{"formula": "Li₃AgAu₂At₆", "sg": "P31m", "xc": "AM05", "remark": "doubtful: it includes the strain energy of another functional's geometry", "formation energy [eV/atom]": -0.6}
{"formula": "Ba₃AlO₄F", "sg": "I4/mcm", "xc": "PBEsol", "formation energy [eV/atom]": -3.1}
{"formula": "In₅AlN₆", "sg": "P3m1", "xc": "r²SCAN+rVV10", "formation energy [eV/atom]": -0.3}
{"formula": "LaY₂Sn", "sg": "P4mm", "xc": "LDA", "formation energy [eV/atom]": -0.4}
{"formula": "Ti₂TaSi₃", "sg": "Pmmm", "xc": "MACE-MPA-0 (machine-learned potential)", "formation energy [eV/atom]": -0.4}
{"formula": "Ti₃Ir₂Ga₃", "sg": "P6̄2m", "xc": "SevenNet-l3i5 (machine-learned potential)", "formation energy [eV/atom]": -0.6}
{"formula": "NbTaCr", "sg": "Imma", "xc": "WC", "remark": "doubtful: it includes the strain energy of another functional's geometry", "formation energy [eV/atom]": 0.1}
{"formula": "MgAc₂O₄", "sg": "I4/mmm", "xc": "LDA", "formation energy [eV/atom]": -3.5}
{"formula": "Y₃ScIr₄", "sg": "P4/mmm", "xc": "vdW-DF3-opt2", "formation energy [eV/atom]": -0.9}
{"formula": "Au2Cu3AgIn2", "sg": "C222", "xc": "optB88-vdW", "remark": "doubtful: it includes the strain energy of another functional's geometry", "formation energy [eV/atom]": 0.0}
{"formula": "Sc₂TiN₂", "sg": "Immm", "xc": "HSE06", "formation energy [eV/atom]": -1.6}
{"formula": "Si₃GeSn₂", "sg": "I4̄m2", "xc": "LDA", "formation energy [eV/atom]": 0.1}
{"formula": "MgWRu₂", "sg": "P4/mmm", "xc": "PBEsol", "formation energy [eV/atom]": -0.1}
{"formula": "ScInCaSe3", "sg": "Cmcm", "xc": "MACE-MPA-0 (machine-learned potential)", "formation energy [eV/atom]": -1.3}
{"formula": "Cs2SiS3", "sg": "C2/m", "xc": "optB88-vdW", "formation energy [eV/atom]": -1.4}
{"formula": "KCd₂InSe₄", "sg": "I4̄2m", "xc": "PBEsol", "remark": "doubtful: it relaxed to a cell whose proportions differ from the given one's by over 8%", "formation energy [eV/atom]": -0.6}
{"formula": "Ge₅S₂Se₂Te", "sg": "R3m", "xc": "LDA", "remark": "doubtful: it relaxed to a cell whose proportions differ from the given one's by over 8%", "formation energy [eV/atom]": -0.2}
{"formula": "Ca₄P₂ClBr", "sg": "P2/m", "xc": "PBEsol", "formation energy [eV/atom]": -1.7}
{"formula": "Sn₅GeSi₃C₃", "sg": "P31m", "xc": "r2SCAN", "formation energy [eV/atom]": 0.7}
{"formula": "In₃Ga₂B₂P₇", "sg": "R3m", "xc": "PBEsol", "formation energy [eV/atom]": 0.0}
{"formula": "Ag₂SiTeO₆", "sg": "R3", "xc": "HSE06", "formation energy [eV/atom]": -1.2}
{"formula": "fergusonite YTaO₄", "sg": "C2/c", "xc": "PBEsol", "formation energy [eV/atom]": -3.4, "measured": "formation enthalpy = -2067 kJ/mol (powder, 298 K, oxide melt solution calorimetry)"}
{"formula": "Sc2AsTe", "sg": "P63/mmc", "xc": "rev-vdW-DF2", "remark": "doubtful: it includes the strain energy of another functional's geometry", "formation energy [eV/atom]": -1.4}
{"formula": "Au₂P₂SeS₃", "sg": "P1", "xc": "r²SCAN+D3(BJ)", "formation energy [eV/atom]": -0.2}
{"formula": "MgZn₄Se₃Te₂", "sg": "R3m", "xc": "r²SCAN+rVV10", "formation energy [eV/atom]": -0.8}
{"formula": "In₃BiO₇", "sg": "Cmcm", "xc": "SevenNet-0 (machine-learned potential)", "formation energy [eV/atom]": -1.3}
{"formula": "Ta₃S₂", "sg": "I4/mmm", "xc": "rev-vdW-DF2", "formation energy [eV/atom]": -0.8}
{"formula": "Zn₂SiO₄", "sg": "Cmmm", "xc": "r²SCAN-L", "formation energy [eV/atom]": -1.9, "measured": "Zn2SiO4 (R-3): formation enthalpy = -1636.7 kJ/mol (298 K)"}
{"formula": "InGeTe₃", "sg": "R3̄", "xc": "rVV10", "formation energy [eV/atom]": -0.2}
{"formula": "ZrSn₂Ga", "sg": "I4/mmm", "xc": "r2SCAN", "formation energy [eV/atom]": -0.2}
{"formula": "Cd₃ZnSTe₃", "sg": "R3m", "xc": "r²SCAN+D4", "formation energy [eV/atom]": -0.6}
{"formula": "MgPb₄Te₄Se", "sg": "C2/m", "xc": "HSE06", "formation energy [eV/atom]": -0.6}